{"compound": "3R-calcium disilicide", "method": "DFT-PBEsol", "N(E) within ~0.2 eV of E_F [states/eV per atom]": 0.251, "mean Fermi velocity ⟨v_F⟩ [10⁵ m/s]": 4.099, "Drude ħω_p (rms average over x, y and z) [eV]": 2.446, "unscreened plasma energy in the basal plane [eV]": 2.170, "Drude plasma energy ħω_p along the c axis [eV]": 2.920, "⟨ρλ⟩ (orientational average) [10⁻¹⁶ Ω m²]": 37.28}
{"compound": "layered alpha-lithium aluminate", "system": "at 1.5 GPa", "method": "PBE+D4", "average volume per atom [Å^3/atom]": 8.0, "observed": "LiAlO2 (P41212) at ambient pressure: volume = 10.52 Å³/atom (diffraction)"}
{"compound": "cubic strontium fluoride", "space_group": "No. 225", "method": "HSEsol", "theoretical minimum vertical band gap [eV]": 9.086}
{"compound": "In2NP", "space_group": "No. 160", "method": "DFT (r2SCAN)", "theoretical density [g/cc]": 5.593, "nearest-neighbor distance averaged over all atoms [Å]": 2.274, "unit-cell parameter a [Å]": 3.839, "unit cell dimension c [Å]": 19.16, "average of the 4 shortest interatomic distances from the P site [Å]": 2.485}